DFT results

Calculations on Sr3PtIn3Sn2 (space group P-62m) with mBEEF yield a calculated electronic band gap of 0.00 eV. Calculations on IrCo2Ni2Al5 (space group R3m) with DFT-LDA yield a calculated electronic band gap of 0.00 eV. With HSE06 hybrid DFT, we obtain for Ca2Cu2ZnO2S2 (space group I4/mmm, No. 139) an E_form of -1.57 eV per atom. Calculations on shandite-type Ni3In2Se2 with DFT (PBEsol) yield an average DOS within approximately ±0.2 eV of the Fermi level of 0.534 states/eV per atom. Calculations on Co2Cu2Ni3 (space group R3m) with DFT (PBEsol) yield an E_form of 0.03 eV per atom. Calculations on AlSBr (space group C2/m, No. 12) with r2SCAN+D3(BJ) yield an energy per atom referenced to the P21/m structure of -8.57 meV per atom. Calculations on hexagonal diamond Si (space group P6_3/mmc, No. 194) with HSE06 hybrid DFT yield a calculated electronic band gap of 1.00 eV. When it is measured, the band gap is 1.2 eV (4-layer polytype, optical transmission). Calculations on CrRuFeGa (space group F-43m, No. 216) with r2SCAN meta-GGA yield an E_form of 0.03 eV per atom. With DFT (PBEsol), we obtain for Li2RhGa (space group F-43m, No. 216) ((001) biaxial strain, ε = +2.4%) (remark: without LO-TO splitting) a highest optical phonon frequency at Γ of 435 cm-1. With HSE06 hybrid DFT, we obtain for LaPtSn2Si (space group I4mm, No. 107) an E_form of -0.78 eV per atom. With r2SCAN meta-GGA, we obtain for CsIF6 (space group R-3m) (remark: doubtful) a direction-averaged hole mass mh (harmonic mean) of 5.013 m_e. With DFT (PBEsol), we obtain for LiLuRhSb (space group F-43m, No. 216) (in the unit cell of LiScRhSb) a direction-averaged hole mass mh (harmonic mean) of 0.305 m_e, a polycrystalline shear modulus in the Voigt-Reuss-Hill approximation of 71.72 GPa, a Young's modulus E in the Hill approximation of 184.9 GPa, an elastic stiffness c11 of 209.4 GPa and an elastic stiffness c12 of 114.5 GPa. Calculations on Ti3Co4Ag (space group P3m1, No. 156) with DFT (PBEsol) yield an E_form of 0.15 eV per atom. Calculations on rhombohedral LaCuO3 ((0001) plane strained biaxially by +1%, remaining dimensions unchanged) with SevenNet-0 (machine-learned potential) yield a strain energy per atom of 2.459 meV per atom and an average in-plane stress (σxx + σyy)/2 (tensile > 0) of 3.294 GPa. Calculations on antimonselite (Sb2Se3) with r2SCAN+rVV10 yield an onset energy of strong light absorption (abs. coeff. 10/μm) of 1.456 eV, an optical reflectivity at a wavelength of 589 nm of 49.84 %, a n(589 nm) of 5.153 and a k (193 nm) of 1.759. Measurements on it find a refractive index of 4.939 (at 800 nm, crystalline state, ellipsometry). Calculations on Sn4Pb2STe5 (space group P3m1, No. 156) (uniaxial [11-20] strain of -3%) with HSE06 hybrid DFT yield a mean atomic volume of 31.7 Å³/atom. Calculations on MgCa (space group Pm-3m, No. 221) with r2SCAN meta-GGA yield a ρ of 1.704 g/cm^3, a mean nearest-neighbour distance of 3.441 angstrom, an a-axis length of 3.973 angstrom and a mean distance between the calcium site and the 8 closest atoms of 3.441 angstrom. With MVS, we obtain for Ca2CrI6 (space group P-31m, No. 162) (at a pressure of 1 GPa) a magnetic moment of 0.44 μB/atom. With HSE06+BSE, we obtain for BeCaO2 (space group I-42d, No. 122) ((001) biaxial strain, ε = +0.5%) a binding energy Eb of the lowest-energy direct exciton of 0.842 eV, an excitation energy of the lowest-lying bright excitonic state of 6.014 eV, an optical reflectivity at a wavelength of 589 nm of 10.25 % and a n(589 nm) of 1.942. With DFT (PBEsol), we obtain for MoCo5Pt6 (space group Immm, No. 71) (at a pressure of 6 GPa) a magnetic moment of 0.73 μB/atom. With MACE-MPA-0 (machine-learned potential), we obtain for Ge2STe (space group R3m, No. 160) ((0001) biaxial strain, ε = -1.5%) (remark: doubtful: it relaxed to a cell whose proportions differ from the given one's by over 8%) a strain energy per atom of 1.696 meV per atom and an average in-plane stress (σxx + σyy)/2 (tensile > 0) of -0.716 GPa. With MACE-MPA-0 (machine-learned potential), we obtain for rock-salt TaC (space group Fm-3m, No. 225) ((001) biaxial strain, ε = +0.8%) a lowest zone-center optical phonon frequency (negative if imaginary) of 419.0 cm-1. Calculations on LiS8 (space group Cm) (at 1.5 GPa) with HSE06 hybrid DFT yield a calculated electronic band gap of 0.00 eV. With DFT (PBEsol), we obtain for Fe2Pd2Ni5 (space group C2/m) (-1.5% biaxial strain in the (010) plane) an a-axis length of 10.60 angstrom, a lattice constant b of 3.640 angstrom, a c of 5.655 angstrom, a ρ of 9.907 g/cm^3, a mean nearest-neighbour distance of 2.429 angstrom and a minimum first-shell distance around Fe of 2.384 angstrom.